Calculated properties

ordered AlP0.5As0.5 [R3m, no. 160], substitutional germanium on the phosphorus site (Ge_P), +1.2% equibiaxial strain in (0001) ∥ cubic {111}, replacing 1 in every 7 by PBEsol+D3(BJ) (remark: doubtful: the moment doesn't fit the electron count, so bands are partly filled on this k-mesh) → computed widest gap near the Fermi level 0.990 eV, computed gap between filled and empty levels 0.000 eV
ordered Hf0.5Zr0.5O2 [I41/a, no. 88] by r2SCANh → computed widest gap near the Fermi level 5.748 eV, computed gap between filled and empty levels 5.748 eV
Ga2TeSe [P3m1] by HSE06+D3(BJ)-ATM → computed widest gap near the Fermi level 0.863 eV, computed gap between filled and empty levels 0.863 eV; vs experiment: GaTe0.5Se0.5 (alloy, monoclinic, C2/m): band gap 1.8 eV (nanostructure, photoluminescence)
defect chalcopyrite cadmium gallium selenide, neutral antisite cadmium on the gallium sublattice (Cd_Ga) (site 2 of 2), 35-atom host supercell by r2SCAN+D4 → computed widest gap near the Fermi level 1.900 eV, computed gap between filled and empty levels 0.000 eV; vs experiment: undoped CdGa2Se4 (defect chalcopyrite, I-4): band gap 2.43 eV (298 K)